At the QSGW level, ferroelectric Sn2P2S6 (r²SCAN-relaxed geometry) shows a computed band gap of 3.65 eV. According to PBE0, monoclinic Cs2SnP2Se6 (P2_1/c) (geometry from r2SCAN plus rVV10 nonlocal correlation) has a computed band gap of 3.40 eV. When it is measured, the band gap is 2.06 eV (monoclinic). At the r2SCAN+U level, monoclinic BiMnO3 (C2/c) shows a magnetic moment of 0.80 μB per atom. Measurements on it find a saturation moment per atom of 0.784 μB (monoclinic distorted perovskite, magnetization). At the RPA level, Pd3Pb (Pm-3m) (on the r2SCAN structure) shows a cohesive energy of 3.79 eV per atom. At the an optimally tuned hybrid with spin-orbit coupling level, orthorhombic NaIn(TeO3)2 (Pbca) (r²SCAN-relaxed geometry) shows a computed least direct gap of 5.08 eV. According to r2SCAN+D4, tetragonal BiCuOSe (P4/nmm) has a bulk modulus of 90 GPa. In experiments on BiCuOSe (P4/nmm), the bulk modulus is 83 GPa (powder, synchrotron XRD in diamond anvil cell). According to DFT (r2SCAN), α-Bi2Se3 has a lattice constant c of 30.222 Å. When it is measured, a = 4.14, c = 28.59 Å. At the PBE+D3 level, alpha-BeCl2 shows a volume of 22.2 Å³ per atom. Experimentally, it has a volume of 22.58 Å³/atom (diffraction). At the PBE+D3 level, tetragonal lead oxide (PbO) (P4/nmm) shows a lattice constant a of 4.035 Å and a lattice constant c of 4.994 Å. Experimentally, PbO (P4/nmm) has a = 3.947 Å (litharge (red, α, B10 type)). At the BEEF-vdW level, tetragonal vanadium silicide (V5Si3) (I4/mcm) shows a formation energy of -0.58 eV per atom. Experiment gives it a formation enthalpy of -94 kcal/mol (298 K). At the RPBE level, tetragonal intermetallic PdPb2 (I4/mcm) shows a volume of 25.3 Å³ per atom. When it is measured, the volume is 22.95 Å³/atom (diffraction). At the r2SCAN0 level, wolframite-type MnMoO4 shows a lattice constant a of 4.798 Å, a lattice constant b of 5.744 Å, a lattice constant c of 4.918 Å and a cell angle β of 90.58 degrees. According to PBE+D3, chalcopyrite CuGaSe2 (I-42d) has an elastic constant C33 of 91.8 GPa, an elastic constant C44 of 40.6 GPa and an elastic constant C66 of 41.3 GPa. At the evGW0 level, rhombohedral perovskite CsGeCl3 (geometry from r2SCAN plus rVV10 nonlocal correlation) shows a computed least direct gap of 3.57 eV. According to vdW-DF-cx, Th3P4-type La3S4 has a volume of 23.0 Å³ per atom. In experiments on it, the volume is 23.52 Å³/atom (diffraction). At the HSEsol level, LiCaAlF6 (LiCAF) shows a computed least direct gap of 10.25 eV. Experiment gives it an optical gap of 11.07 eV (VUV absorption edge at 112 nm). According to DFT (PBEsol), Hg3AsS4Br (P63mc) has a lattice constant a of 7.440 Å and a lattice constant c of 9.290 Å. When it is measured, a = 7.43, c = 9.364 Å (hexagonal). At the HSEsol level, Pd2TiIn (Fm-3m) shows a lattice constant a of 6.341 Å. In the lab, it shows a = 6.365 Å. At the rVV10 level, phenacite-type Li2MoO4 shows a volume of 13.6 Å³ per atom. Measurements on it find a volume of 13.49 Å³/atom (150 K, diffraction). At the HSE06+D3 level, orthorhombic Al2W3O12 (remark: D3 may have made this false; without LO-TO splitting) shows a highest zone-center phonon of 1091 cm⁻¹. At the r2SCAN+D4 level, cubic Laves phase LaPt2 shows a magnetic moment of 0.00 μB per atom. According to revPBE, cubic mercury telluride (HgTe) (F-43m) (remark: without LO-TO splitting) has a highest zone-center phonon of 89 cm⁻¹. As measured, HgTe (zinc blende, F-43m) has a highest zone-centre phonon of 116 cm⁻¹ (film, 1.5 K, resonant Raman scattering). According to r2SCAN+rVV10, weissbergite (TlSbS2) (P-1) has a computed least direct gap of 1.52 eV. When it is measured, the smallest direct gap is 1.69 eV (300 K, reflectivity). At the DFT (r2SCAN) level, tetragonal SrMg3SiN4 (I4_1/a) shows a volume of 12.4 Å³ per atom. In the lab, SrMg3SiN4 (I41/a) shows a volume of 12.40 Å³/atom (293 K, diffraction).